Computed values

## Sn₂CGe [Pmm2], under 1.5 GPa pressure
LDA results
electronic DOS in a window of about ±0.2 eV centered on the Fermi energy: 0.291 states/eV per atom
average Fermi velocity: 7.977 10⁵ m/s

## In₂PSb [P4̄m2]
LDA results
incompressibility: 56 GPa

## W₂Mo₃ [R3̄m], under 5 GPa pressure
PET-OMAD-S (machine-learned potential) results
atomic volume: 15.6 Å^3/atom

## SrBaRu₂O₆ [Fm3̄m], -4.5% (001) biaxial strain, out-of-plane dimension fixed
PBE results
remark: doubtful
net magnetic moment μ: 0.11 μ_B/atom

## L1₀-ordered AuAg, +1.5% strain applied along the [100] axis
EAM (force field) results
atomic volume: 16.8 Å^3/atom

## InGaO3 [Cm], -2% uniaxial strain along [010]
PBEsol results
conduction-band effective mass: 0.18 m0

## Pb3ZrSn2O9 [Cm]
PBEsol results
remark: doubtful
harmonic mean of the directional hole effective masses: 0.964 m0

## In3AlO6 [Cm]
PBE results
formation energy: -1.83 eV atom⁻¹

## PdNi [R3̄m]
LDA results
net magnetic moment μ: 0.50 μ_B/atom

## Ga₄P₃As [Cm]
PBE results
atomic volume: 21.5 Å^3/atom

## Tl₃BiCl₆ [Fm3̄m]
MACE-MPA-0+D3(BJ) (machine-learned potential) results
formation energy: -1.15 eV atom⁻¹

## SmLaRh2Pt2 [Imm2], +3% biaxial strain in the (001) plane, other dimensions held
PBEsol results
average nearest-neighbor distance: 2.872 angstrom
minimum distance from Sm to its nearest neighbors: 3.162 angstrom
d_max from Sm to its first coordination shell: 3.397 angstrom

## YSc₂N₃ [P2₁/m]
r2SCAN results
harmonic mean of the directional hole effective masses: 0.360 m0
energy relative to the P2/m ordering: -17.25 meV/atom

## Ge₂Si [C2/m], under 2 GPa pressure
GFN1-xTB (tight binding) results
computed energy gap: 0.22 eV

## In3AlGa2P6 [P31m], +1% biaxial strain in the (0001) plane
PBEsol results
harmonic mean of the directional hole effective masses: 0.227 m0
total energy per atom referenced to zero strain: 2.256 meV/atom
average of the two in-plane principal stresses (tension taken as positive): 1.551 GPa

## rock-salt gallium nitride [Fm3̄m]
PBE+D3 results
remark: without LO-TO splitting
highest optical phonon frequency at Γ: 236 cm^-1
expt.: GaN (F-43m): highest zone-centre phonon 552 cm⁻¹

## TiO2(B) [C2/m]
PBEsol0 results
computed smallest direct gap: 5.312 eV
expt.: TiO2 (anatase, I41/amd): smallest direct gap 3.98 eV (experiment quoted from earlier work)

## α-beryllium sulfate
MACE-MPA-0 (machine-learned potential) results
incompressibility: 30 GPa

## Hf₄C₃N [R3̄m], (112̄0) plane strained biaxially by -1.2%
PBEsol results
atomic volume: 11.8 Å^3/atom

## InAlP2 [P3m1], +1% biaxial strain in the (0001) plane
PBE results
atomic volume: 23.9 Å^3/atom

## Rb5CuSe3 [P-62m]
PET-MAD-S 1.6 (machine-learned potential) results
G_Hill: 6.15 GPa
isotropic Young's modulus in the Voigt–Reuss–Hill (VRH) scheme: 15.91 GPa
single-crystal elastic constant C11: 28.85 GPa
single-crystal elastic constant C12: 16.41 GPa
single-crystal elastic constant C13: 1.79 GPa
single-crystal elastic constant C33: 22.87 GPa

## Ag2CuSn [Pmn21]
CHGNet 0.3.0 (machine-learned potential) results
atomic volume: 17.8 Å^3/atom

## WMoO₆ [P4mm]
r2SCAN results
atomic volume: 14.0 Å^3/atom

## BCT-zinc oxide
r2SCAN+rVV10 results
computed smallest direct gap: 1.161 eV
expt.: ZnO (wurtzite, P63mc): band gap 3.37 eV (bulk)

## RuCoNiSi₆ [I4mm]
MACE-MPA-0 (machine-learned potential) results
single-crystal elastic constant C44: 70.69 GPa

## InAlAsN [Pmm2], +0.75% biaxial strain in the (001) plane
PET-OMAD-S (machine-learned potential) results
remark: doubtful: it relaxed to a cell whose proportions differ from the given one's by over 8%
total energy per atom referenced to zero strain: 0.696 meV/atom
average of the two in-plane principal stresses (tension taken as positive): 0.813 GPa

## HfTiSi₂ [Cmmm]
PBEsol results
remark: doubtful
electronic DOS in a window of about ±0.2 eV centered on the Fermi energy: 0.459 states/eV per atom

## omega-phase titanium, +3% (101̄0) biaxial strain, out-of-plane dimension fixed
PBE results
electronic DOS in a window of about ±0.2 eV centered on the Fermi energy: 1.038 states/eV per atom
total energy per atom referenced to zero strain: 24.96 meV/atom
average of the two in-plane principal stresses (tension taken as positive): 7.240 GPa

## rock-salt CrN [Fm-3m]
LDA results
remark: not the ground state
atomic volume: 8.0 Å^3/atom
expt.: volume 8.92 Å³/atom (diffraction)

## griceite (lithium fluoride), uniaxially strained by +1% along [001], zero transverse strain
GW (G0W0@PBE) results
computed energy gap: 13.20 eV
expt.: unstrained LiF (Fm-3m): band gap 13.6 eV (direct)

## In₂Ga₃N₅ [R3m]
LDA results
remark: doubtful: it includes the strain energy of another functional's geometry
formation energy: -0.48 eV atom⁻¹

## HZO (HfZrO₄) [P4̄m2], +1% strain applied along the [001] axis
WC results
computed energy gap: 4.24 eV